Computed values

| formula | symmetry | system | experimental value | functional | remark | result |
|---|---|---|---|---|---|---|
| zinc-blende GaSb | F-43m | - | - | PET-MAD-S 1.6+D3(BJ) (machine-learned potential) | - | volume 28.4 Å³ per atom |
| AlTaO4 | Cmmm | - | AlTaO4 (alumotantite, Pbcn): density = 7.47 g/cm³ | PBEsol | - | lattice constant a 6.390 Å; lattice constant b 6.517 Å; lattice constant c 2.984 Å; density 7.269 g/cm³; mean distance to the nearest neighbour 1.942 Å; mean distance from Al to its 6 nearest neighbours 1.935 Å |
| cubic Cu₃S₄ | Fd-3m, #227 | - | - | LDA | doubtful: it includes the strain energy of another functional's geometry | formation energy -0.17 eV per atom |
| trigonal Mg₂Zn₂S₃Se | P3m1, #156 | neutral Se vacancy (V_Se), 32-atom cell | - | PBEsol | - | mean outward shift of the defect site's first shell of neighbours -0.225 Å; largest shift of a host atom 0.627 Å |
| orthorhombic HfWO₄ | F222, #22 | - | - | PBE | - | lattice constant a 5.701 Å; lattice constant b 5.703 Å; lattice constant c 9.436 Å; density 9.231 g/cm³; mean distance to the nearest neighbour 2.027 Å; mean distance from Hf to its 6 nearest neighbours 2.100 Å |
| ZrS2 | P21/c | (010) surface, 12.7 Å film | - | PBE0@PBE | - | electron affinity 2.57 eV |
| monoclinic Re₂Mo₂S₃Se₂Te₃ | Cm, #8 | - | - | PBE | doubtful: it includes the strain energy of another functional's geometry | energy of mixing from Mo4S3Se2Te3 and Re4S3Se2Te3 in the Cm structure 24.54 meV/atom |
| orthorhombic HfTiN (100) | Cmmm, #65 | 10.4 Å film | - | PBEsol | - | density of states within about 0.2 eV of the Fermi level 0.662 states/eV per atom |
| L12 Fe₃Ge (111) | - | 8.3 Å film | - | PBE | - | density of states within about 0.2 eV of the Fermi level 0.655 states/eV per atom; spin polarisation near the Fermi level -55.75 %; largest spin moment on one atom 2.305 μB |
| rhombohedral PbSnSSe (11-20) | R3m, #160 | 8.5 Å film | - | LDA | - | theoretical band gap 1.00 eV |
| tetragonal NbTe₄ (110) | P4/mcc, #124 | 13.8 Å film | bulk NbTe4 (P4/mcc): band gap = 0 eV (metallic, no gap) | HSE06 | - | theoretical band gap 0.00 eV |
| β-Li₃PO₄ | Pmn2₁, #31 | neutral Li vacancy (V_Li) (site 1 of 2), 32-atom cell | undoped Li3PO4 (Pnma): optical gap = 8.37 eV (single crystal, 78 K, optical absorption edge at K = 100 cm-1) | HSE06 | - | theoretical widest gap near the Fermi level 7.183 eV; theoretical gap between filled and empty levels 0.000 eV; net spin moment of the cell 1 μB; largest spin moment on one atom 0.143 μB |
| Co3NiFe8 | Pm-3m | As substituting for Fe, 1 in 16 | - | PBEsol | - | substitution energy -1.66 eV |
| orthorhombic ordered Zr₀.₅Ti₀.₅Si (010) | Pmc2₁, #26 | 15.4 Å film | - | r²SCAN | doubtful: it includes the strain energy of another functional's geometry | surface energy 2.38 J/m² |
| tetragonal CuSnO₂ | P4mm, #99 | - | - | vdW-DF2 | - | theoretical band gap 0.00 eV |
| B1 AlN (001) | - | 10.1 Å film | AlN (P63mc): ionisation energy = 9.5 eV (air-exposed epitaxial film, unchanged after sputter and anneal, synchrotron ARUPS) | HSE06+D3(BJ) | - | ionization potential 5.41 eV |
| Al2B3N5 | Cm | - | - | HSE06 | - | theoretical widest gap near the Fermi level 4.292 eV; theoretical gap between filled and empty levels 4.292 eV |
| Fe2PtPd | I4/mmm | - | - | PET-OMat-S (machine-learned potential) | - | bulk modulus 64 GPa |
| NbMoS4 | P-6m2 | Sb substituting for Nb, under +3% of biaxial strain in the (0001) plane, 1 in 4 | - | optB88-vdW | doubtful: it includes the strain energy of another functional's geometry | substitution energy 4.96 eV |
| YPbPS | - | (110) film, about 12 Å thick (on the ordered crystal's own axes), with Sc for the outermost Y | - | revPBE | - | work function 3.63 eV |
| monoclinic LaLu₅Sc₂O₁₂ | Cm, #8 | - | - | r²SCAN | doubtful | hole mass (harmonic mean over directions) 2.355 m_e |
| tetragonal Na₂Al₂SiGe | P4mm, #99 | neutral Al vacancy (V_Al), 24-atom cell, from the pure elements | - | PBE | - | formation energy 1.31 eV |
| B1 PbSe (110) | - | 13.1 Å film | - | PET-MAD-S 1.6 (machine-learned potential) | - | surface energy 0.31 J/m² |
| BiSbSeTe₂ | - | Ti incorporated on the Bi sublattice (Ti_Bi) in a sheet, 1 in 4 | - | PBE | doubtful: the moment doesn't fit the electron count, so bands are partly filled on this k-mesh | net spin moment of the cell 0.778 μB; largest spin moment on one atom 0.622 μB |
| Co2NiRuSi8 | Pmm2 | - | - | GFN1-xTB (tight binding) | - | bulk modulus 140 GPa |
| cubic Li₂AgSn (110) | Fm-3m, #225 | 9.2 Å film | - | PBE | - | density of states within about 0.2 eV of the Fermi level 0.391 states/eV per atom |
| cubic Ni₃Al | Fm-3m, #225 | - | - | PET-OMat-S (machine-learned potential) | - | volume 11.3 Å³ per atom |
| TaWS4 | - | V substituting for Ta in a sheet, 1 in 6 | - | r²SCAN | - | density of states within about 0.4 eV of the Fermi level 0.370 states/eV per atom |
| cubic Al | Fm-3m, #225 | - | a = 4.049 Å (fcc, powder XRD) | PBE | - | lattice constant a 4.039 Å |
| NiIn4 | Ccce | - | - | PET-OMat-S (machine-learned potential) | - | formation energy -0.05 eV per atom |
| BaCa3F4Cl4 | I4mm | - | - | PBE | - | bulk modulus 41 GPa |
| monoclinic InGa₂AlSb₄ | Cm, #8 | - | - | PET-OMAD-S (machine-learned potential) | - | formation energy -0.10 eV per atom |